Computed values

LAK predicts that In2HfSiO7 (Cm) has a theoretical band gap of 3.30 eV.

PBE0+D3(BJ)-ATM predicts that the ordered ZnSe0.5S0.5 (11-20) surface (P3m1) (9.7 Å film) has a theoretical band gap of 3.96 eV.

PBE predicts that the PbGe (11-20) surface (R-3m) (3.4 Å film) has a theoretical band gap of 0.00 eV.

rev-vdW-DF2+U gives SnCuO2 (P4mm) a theoretical band gap of 0.00 eV.

LDA predicts that MgZnSn2O6 (R3) has a theoretical band gap of 1.73 eV.

HSE06@PBE gives HfSnO4 (Cmmm) a theoretical band gap of 4.18 eV.

MS2 predicts that hexagonal gallium(III) phosphide has a theoretical band gap of 1.85 eV. Experiment gives GaP (P63mc) a band gap of 2.19 eV (nanostructure, film, 10 K, photoluminescence excitation).

rev-vdW-DF2 predicts that a sheet of bismuth(III) telluride (Bi2Te3) (R-3m) (3 layers) has a theoretical band gap of 0.45 eV. When Bi2Te3 (rhombohedral tetradymite, R-3m) is measured, the band gap is 0.14 eV (film, 10 layers, 300 K, ARPES).

GLLB-SC gives a sheet of ordered Sn0.5Ge0.5Se (Pmc21) (2 layers) a theoretical band gap of 1.49 eV.

PBE gives the ordered Ge0.5Si0.5O2 (001) surface (C2) (19.0 Å film) a theoretical band gap of 2.81 eV.

LDA gives the PbSiGe2 (100) surface (Pmn21) (6.3 Å film) a theoretical band gap of 0.00 eV.

HSE06@PBE gives CsCNS (Pnma) a theoretical band gap of 5.53 eV.